Calculated properties

compound; symmetry; system; theory; remark; result; experimental value
TaCr2Co5; Cmmm; -; WC; doubtful: it includes the strain energy of another functional's geometry; ΔH_f 0.03 eV per atom; -
LiYbMn2P2; P-3m1; -; PET-OMat-S (machine-learned potential); "not the ground state; without LO-TO splitting"; highest phonon wavenumber at q = 0 (without LO–TO splitting) 535 cm^-1; -
CoNi2Ga; P4/mmm; -1% equibiaxial strain in (001); HSE06; -; "mean density of states in a window of roughly ±0.2 eV centred on E_F 0.333 states/eV per atom; near-E_F spin polarization -20.55 %; maximum site-projected spin moment 2.045 μ_B; energy relative to the unstrained structure 1.226 meV/atom; mean in-plane stress σ_∥ (positive = tensile) -1.750 GPa"; -
Ni; Im-3m; -; LDA; -; volume 10.0 Å³/atom; Ni (Fm-3m): volume = 10.94 Å³/atom (diffraction)
NiZn2Ga; P63/mmc; -; OFR2; -; theoretical band gap 0.00 eV; -
TiGeSe4O12; P-1; -; PBEsol; doubtful; hole effective mass m_h* harmonically averaged over directions 2.766 m_0; -
Cs2IrF6; Fm-3m; +3% equibiaxial strain in (111); CHGNet 0.3.0 (machine-learned potential); -; volume 22.3 Å³/atom; unstrained Cs2IrF6 (P-3m1): volume = 18.78 Å³/atom (296 K, diffraction)
Cd3Zn3S2Se4; Pm; +0.8% equibiaxial strain in (001); PBEsol; -; volume 24.3 Å³/atom; -
In4NPSb2; R3m; -; SCAN; -; mean density of states in a window of roughly ±0.2 eV centred on E_F 0.144 states/eV per atom; -
SrGa2O4; Pnma; -; PBEsol; -; theoretical band gap 2.84 eV; SrGa2O4 (phase not stated): optical gap = 4.7 eV (optical absorption)
TiZnMg2; P4/mmm; -; r²SCAN; without LO-TO splitting; highest phonon wavenumber at q = 0 (without LO–TO splitting) 339 cm^-1; -
HgMoO4; C2/c; -; PBEsol; -; theoretical band gap 2.02 eV; -
CrNiAl2; P4/mmm; -; PBEsol; without LO-TO splitting; highest phonon wavenumber at q = 0 (without LO–TO splitting) 340 cm^-1; -
SrBa2As2; P-3m1; -; PBEsol; -; "G_VRH 13.58 GPa; Hill Young's modulus E_H 35.96 GPa; C11 54.95 GPa; C12 30.92 GPa; C13 22.48 GPa"; -
IrSbTe; P213; -; r²SCAN; -; volume 22.3 Å³/atom; -
Mn2Pd3Ni; C2/m; -1.6% strain applied along the [010] axis; PET-OMat-S (machine-learned potential); -; volume 14.3 Å³/atom; -
Rb2CaMgSb2; P-4m2; -1% strain applied along the [001] axis; HSE06; -; "a 5.131 Å; lattice constant c 8.511 Å; mass density 3.549 g/cc; ⟨d_NN⟩ 3.308 Å; d_min(Mg–first shell) 3.061 Å; largest Mg–ligand distance in the first coordination shell 3.061 Å"; -
Y6Ga3O2; I4/mmm; -; SevenNet-l3i5 (machine-learned potential); -; volume 23.0 Å³/atom; -
In5GaP3Sb3; Pmm2; -; SevenNet-l3i5 (machine-learned potential); without LO-TO splitting; highest phonon wavenumber at q = 0 (without LO–TO splitting) 314 cm^-1; -
Rb5AgO2S; P4/mmm; -; DD-r²SCANH; -; theoretical E_g (direct) 3.852 eV; -
C4H12CdI2N4O4; Fdd2; -; MACE-MPA-0+D3(BJ) (machine-learned potential); -; volume 13.3 Å³/atom; -
Ho2CN2O2; P-3m1; 20 GPa; r²SCAN; -; maximum site-projected spin moment 3.899 μ_B; -
MgIr2Sn2; Pmmn; -; PET-MAD-S 1.6 (machine-learned potential); -; ΔH_f -0.35 eV per atom; -
Nb2ReSe4Te2; P3m1; -; r²SCAN+rVV10; -; "mass density 7.271 g/cc; ⟨d_NN⟩ 2.633 Å; a 3.516 Å; lattice constant c 20.12 Å; mean distance between the rhenium site and the 6 closest atoms 2.678 Å"; -
Sc2SnSe; Cmcm; -; PBEsol; -; volume 21.4 Å³/atom; -
CsCl-type TiAu; -; 7.5 GPa; r²SCAN; -; "mean density of states in a window of roughly ±0.2 eV centred on E_F 0.761 states/eV per atom; average Fermi velocity 3.622 10⁵ m/s; near-E_F spin polarization 18.85 %; maximum site-projected spin moment 0.804 μ_B"; TiAu (orthorhombic Pmma) at ambient pressure: ordered moment = 0.15 μB (for Ti, neutron diffraction)
TaRh5; Cmmm; -; PET-OMat-S (machine-learned potential); -; volume 14.6 Å³/atom; -
Mn2Rh3As; P-3m1; using the Mn2Rh3Sb cell parameters; r²SCAN; -; "mean density of states in a window of roughly ±0.2 eV centred on E_F 0.346 states/eV per atom; near-E_F spin polarization 81.86 %; maximum site-projected spin moment 3.946 μ_B"; -
K3RbHgP2; R3m; -; r²SCAN; -; electron effective mass m* 0.31 m_0; -
UGa2; P6/mmm; -; r²SCAN; doubtful: the cell's symmetry or starting geometry may have kept it from a lower structure; volume 19.0 Å³/atom; volume = 20.52 Å³/atom (diffraction)
CoRuCu10; Cm; Imm2 order; HSEsol; -; net magnetization 0.13 Bohr magnetons per atom; -
YCuF6; R-3m; -; BLYP; -; theoretical band gap 0.00 eV; -